Simulation summary

formula, symmetry, system, functional, remark, result, lab value
CsZnBAs2O8, P-1, -, MACE-MPA-0 (machine-learned potential), -, VRH shear modulus G 13.99 GPa; aggregate Young's modulus Y (VRH) 35.16 GPa; highest zone-center phonon frequency of the computed cell 996.6 cm-1; Voigt-Reuss-Hill Poisson ratio ν_VRH 0.257; isotropic aggregate VP 3.369 km/s; vt (polycrystal) 1.928 km/s, -
Si2CGe(11-20) surface, P3m1, film 8.5 angstroms in thickness, PBEsol, -, ionization energy 4.54 eV, -
HfZrO2STe, P21, -, MACE-MPA-0 (machine-learned potential), -, vt (polycrystal) 1.942 km/s; θD^el 255.1 K, -
ZnZr2, I4/mmm, "Va_{Zr}^0 defect, 27-site supercell", LDA, -, mean radial displacement of the defect's first coordination shell (positive outward) -0.121 Å; maximum displacement of a host atom from its unrelaxed position 0.829 Å, -
HfPt3Se4Te4, P3m1, "2D sheet, 1-layer", rev-vdW-DF2, doubtful, ionization energy 5.49 eV, -
ordered W0.4Mo0.6, C2/m, -, PBEsol, -, D(E) averaged from about 0.2 eV below to about 0.2 eV above EF 0.545 states/eV per atom, -
InGaAlP3, P3m1, "Cd substituting for In, under +1% of biaxial strain in the (0001) plane (on the ordered crystal's own axes), 1 in 4", SevenNet-l3i5 (machine-learned potential), -, substitutional energy 0.57 eV, -
MoGeSi, I4mm, -, PBE, doubtful, D(E) averaged from about 0.2 eV below to about 0.2 eV above EF 0.118 states/eV per atom, -
Tl3AsSe2S(0 1 0) surface, Cm, film 4.8 angstroms in thickness, PBEsol, -, ionization energy 4.55 eV, -
TaAl3, -, "thin (100)-oriented layer, thickness ~8 Å, In replacing the outermost Al atoms", LDA, -, work function Φ 4.53 eV, -
CsPbF3, Amm2, -, PBE, -, volume 23.2 Å^3/atom, CsPbF3 (Pm-3m): volume = 22.12 Å³/atom (diffraction)
tetragonal BaO2, I4/mmm, "(001) surface, 13.5 Å film", LAK, doubtful: it includes the strain energy of another functional's geometry, γ_surf 0.38 J/m², -
V2NbN3, P-6m2, "N_{i}^0 defect, 24-atom supercell, referenced to the pure elements", LAK, doubtful: it includes the strain energy of another functional's geometry, E_form 5.24 eV, -
ordered In0.125Ga0.5Al0.375Sb0.5As0.5, Pm, -, r2SCAN+D3(BJ), doubtful: it includes the strain energy of another functional's geometry, formation energy per atom -0.31 eV per atom, -
GeSi5N8, Pm, "C substituting for N (site 3 of 8), 1 in 16", HSE06@PBE, doubtful, total spin moment ms of the cell 1 μB, -
Fe4Co3Pd, Im-3m, "Va_{Co}^0 defect, 32-atom supercell, referenced to the pure elements", SevenNet-l3i5 (machine-learned potential), -, E_form 1.47 eV, -
InN, -, "Hg_{In} defect, 1/18 substitution", PBEsol, doubtful, total spin moment ms of the cell 0.445 μB; highest spin magnetic moment among all atomic sites 0.048 μB, -
MgCoGeO4, Imma, "Na substituting for Mg, 1 in 4", PBE, doubtful, total spin moment ms of the cell 0.000 μB; highest spin magnetic moment among all atomic sites 2.659 μB, -
ordered Sn0.5Si0.5O2, C2221, -, PW91, doubtful: it includes the strain energy of another functional's geometry, formation energy per atom -2.12 eV per atom, -
CuAl4, I4/m, -, MACE-MPA-0 (machine-learned potential), -, formation energy per atom -0.01 eV per atom, -
ordered Zn0.5Cd0.5InAlO4, Imm2, -, PBE, -, ΔH_mix relative to CdInAlO4 (Imma) and ZnInAlO4 (Imma) 9.846 meV atom⁻¹, -
FeCo5(0 0 1) surface, P2/m, film 12.0 angstroms in thickness, PBEsol, -, γ_surf 2.52 J/m², -
LaAl2Ge2, P-3m1, "In_{Ge} defect, 1/12 substitution", PBE, -, substitutional energy 0.99 eV, -
IrWO5, Amm2, "Va_{O}^0 defect (next to 2 Ir and 1 W), 28-site supercell", r2SCAN, -, D(E) averaged from about 0.4 eV below to about 0.4 eV above EF 0.284 states/eV per atom, -
Pd3Au2CuSn6, P-3m1, "Ga_{Au} defect, x_Ga = 25%", WC, -, D(E) averaged from about 0.4 eV below to about 0.4 eV above EF 0.407 states/eV per atom, -
MoSeTe, Pm, "sheet, 2 layers", HSE06, doubtful, ionization energy 5.26 eV, -
WMoSeTe3, P3m1, "Cl substituting for Se, 1 in 4", r2SCAN, doubtful: it includes the strain energy of another functional's geometry, substitutional energy 0.68 eV, -
Y2Pd2Pb(1 0 0) surface, P4/mbm, film 7.7 angstroms in thickness, PET-OMat-S (machine-learned potential), -, γ_surf 0.98 J/m², -
bcc Au(1 1 0) surface, -, film 4.6 angstroms in thickness, PBE+D3(BJ), -, work function Φ 5.33 eV, "Au (fcc, Fm-3m): work function = 5.37 eV ((110) face)"
Ga2NP, P3m1, "Ge substituting for Ga (next to 1 N), 1 in 18", PBEsol, -, D(E) averaged from about 0.4 eV below to about 0.4 eV above EF 0.065 states/eV per atom, -
tetrataenite (NiFe), -, "(1 1 0) surface, film 8.9 angstroms in thickness", PET-OMat-S (machine-learned potential), -, γ_surf 2.48 J/m², -
NaLiO, P63/mmc, -, HSE06@PBE, -, calculated largest energy gap near the Fermi level 4.424 eV; calculated ε(lowest unoccupied) − ε(highest occupied) 4.424 eV, -